DFT results

compound  space group  system  functional  remark  result  lab value
cubic MnGe (manganese monogermanide)  No. 198  biaxially strained by +1% in the (111) plane  PBEsol  -  net magnetic moment μ 0.95 μ_B/atom  unstrained MnGe (cubic B20 (FeSi type), P213): saturation moment per atom = 1 μB (ceramic, high-field magnetisation)
GaAs5Se6Te3  P3m1  +3% biaxial strain in the (0001) plane  r²SCAN+D3(BJ)  -  strain energy per atom 14.09 meV/atom; mean in-plane normal stress in the tension-positive convention 2.997 GPa  -
rhombohedral ZnHg$_{2}$MgSe$_{4}$  No. 160  with the lattice vectors of MgHg$_{2}$ZnS$_{4}$  SCAN0  -  calculated minimum direct energy gap 2.116 eV  -
monoclinic NbTaN  No. 8  biaxially strained by -1.5% in the (001) plane  PBEsol  -  electronic DOS in a window of about ±0.2 eV centered on the Fermi energy 0.363 states/eV per atom; mean in-plane normal stress in the tension-positive convention -7.665 GPa  -
orthorhombic TaSr$_{2}$NO$_{3}$  No. 71  external pressure of 6 GPa  PBEsol  doubtful  effective mass of electrons 0.23 mₑ  -
orthorhombic TaLu$_{2}$LaO$_{7}$  No. 63  -  HSE06  -  calculated minimum direct energy gap 5.341 eV; median photon energy of the optical transitions 10.61 eV  -
orthorhombic Rh$_{3}$Hf$_{2}$  No. 71  with the lattice vectors of V$_{2}$Rh$_{3}$  r2SCAN  -  electronic DOS in a window of about ±0.2 eV centered on the Fermi energy 0.529 states/eV per atom  -
rhombohedral Pd$_{8}$PtCa$_{3}$  No. 166  -  PBEsol  -  electronic DOS in a window of about ±0.4 eV centered on the Fermi energy 0.607 states/eV per atom; modulus of rigidity (Hill average) 50.56 GPa; polycrystalline Young's modulus (Hill) 134.1 GPa; stiffness matrix element C11 198.4 GPa; stiffness matrix element C12 94.08 GPa; stiffness matrix element C13 86.20 GPa  -